Calculated properties

## Bi₄MnS₇ [P3̄m1]
r2SCAN+rVV10 results
shear modulus μ: 21 GPa
Young modulus: 54 GPa

## Cs2K4Pd3C6 [C2221]
HSE06 hybrid DFT results
calculated lowest direct bandgap: 2.35 eV

## K2HgZn2GeTe6 [C2/c]
HSE06 hybrid DFT results
calculated Eg: 1.25 eV

## K₂LiAsO₄ [Pbca]
HSE06 hybrid DFT results
calculated Eg: 5.45 eV

## TlNbI₃Br₂Cl [P1]
r2SCAN+rVV10 results
crystal density: 4.94 g/cm^3
E_hull (compound itself excluded from the hull): 33 meV atom⁻¹
energy of cohesion: 3.07 eV per atom

## Be2TiO4 [Cmce]
r2SCAN meta-GGA results
crystal density: 3.69 g/cm^3
E_hull (compound itself excluded from the hull): 169 meV atom⁻¹
energy of cohesion: 6.34 eV per atom

## Zn19Ta14Te18S4 [P-4m2]
r2SCAN meta-GGA results
ΔHf: -0.46 eV per atom

## PdAu2Be3 [P4mm]
isotropic Eliashberg theory in r2SCAN results
superconducting critical temperature Tc from the isotropic Eliashberg equations: 0.6 K

## Mg₄NiO₅ [P3̄m1]
r2SCAN+U results
average volume per atom: 9.3 A^3/atom

## rock-salt MgTe(1 0 0) slab
r2SCAN meta-GGA results
ionization potential (IP): 5.17 eV

## Cu₂HgTiTe₄(1 0 0) slab [P4̄2m]
r2SCAN meta-GGA results
remark: may be polar
surface energy σ: 0.46 J/m²

## Cd₅OS₄(1 1 8) slab [I4̄m2]
r2SCAN meta-GGA results
surface energy σ: 0.60 J/m²

## Cs₂BiTe₂I [P3̄m1]
r2SCAN+rVV10 results
crystal density: 5.36 g/cm^3
E_hull (compound itself excluded from the hull): 43 meV atom⁻¹
energy of cohesion: 2.80 eV per atom

## VFe₉Co₂Si₄ [R3̄m]
r2SCAN meta-GGA results
crystal density: 7.43 g/cm^3
E_hull (compound itself excluded from the hull): 39 meV atom⁻¹
energy of cohesion: 4.94 eV per atom
DOS at the Fermi level: 0.67 per eV per atom

## Pt₆HfO₈ [Fm3̄m]
r2SCAN meta-GGA results
ΔHf: -1.03 eV per atom

## ThFe₂Si₂ [I4/mmm]
GGA-PBEsol results
crystal density: 8.72 g/cm^3
E_hull (compound itself excluded from the hull): -86 meV atom⁻¹
DOS at the Fermi level: 0.65 per eV per atom

## Y₂Ge₂O₇ [C2/m]
r2SCAN meta-GGA results
average volume per atom: 14.1 A^3/atom
experiment: Y2Ge2O7 (P41212): volume = 13.02 Å³/atom (diffraction)

## Er₂Mo₂O₇ [I4₁/a]
r2SCAN+U, Reuss's bound at 300 K results
bulk modulus at 300 K (Reuss average, r2SCAN+U): 193.1 GPa

## Be₃PdTe₄ [P4̄m2]
r2SCAN+rVV10 results
E_hull (compound itself excluded from the hull): 47 meV atom⁻¹

## Zr6Al5C9 [P63/mmc]
r2SCAN+rVV10, from the optical spectrum results
Drude plasma energy ħω_p: 3.11 eV

## delafossite CuFeO₂ [R3̄m]
r2SCAN+U with independent particles and r2SCAN+U's gap, where absorption reaches 1 per μm results
remark: by direct transitions alone, 0.15 eV above the indirect gap
photon energy at α = 1 × 10⁴ cm⁻¹: 1.08 eV

## Ca2RhO4 [Cmce]
r2SCAN, for the best-conducting or the mean polarisation results
energy of the lowest-lying plasmon mode for the most conducting or the mean polarization: 1.13 eV

## LaGdO₃ [Pnma]
r2SCAN meta-GGA results
calculated Eg: 4.73 eV

## C₁₀H₁₇ [P1̄]
the Bethe-Salpeter equation (on r2SCAN's bands) results
S1 exciton binding energy (BSE): 1.102 eV
exciton singlet–triplet splitting: 2077.7 meV
offset above S1 of the lowest singlet exciton that is not optically dark: 93 meV

## ScTaB₄ [Pbam]
r2SCAN meta-GGA results
net spin moment: 0.00 μB per atom

## Nd₂MnTe₇ [Cmcm]
r2SCAN+rVV10 results
remark: 4f moments left out
net spin moment: 0.00 μB per atom

## Ti₆Fe₁₅Si₇ [R3̄]
r2SCAN meta-GGA results
shear modulus μ: 157 GPa
Young modulus: 389 GPa

## Rb₂Sn₂O₃ [I2₁3], carriers: holes
PBEsol, with the gap widened to HSE06's results
optical dielectric constant ε∞ with the gap opened to match HSE06: 4.3
static relative permittivity εr with the bandgap opened to match HSE06: 9.1

## NaZn₂O₂ [I4/mmm]
r2SCAN meta-GGA results
difference in reflectivity between polarization directions at a wavelength of 633 nm: 19 points
mean imaginary relative permittivity ε″ due to interband transitions in the 800–2500 nm range: 2.8
spectrally averaged (700–1350 nm) volume-normalised absorption of a small nanosphere in water: 54.9 μm² per μm³
spectrally averaged (400–700 nm) volume-normalised absorption of a small nanosphere in water: 8.5 μm² per μm³

## KSnBi [R3m]
r2SCAN meta-GGA results
calculated lowest direct bandgap: 0.23 eV

## Hf₃Nb₅Cu₃ [I4mm]
r2SCAN meta-GGA results
ΔHf: -0.06 eV per atom

## CdCl2-type NiO₂
r2SCAN+U results
K0: 65 GPa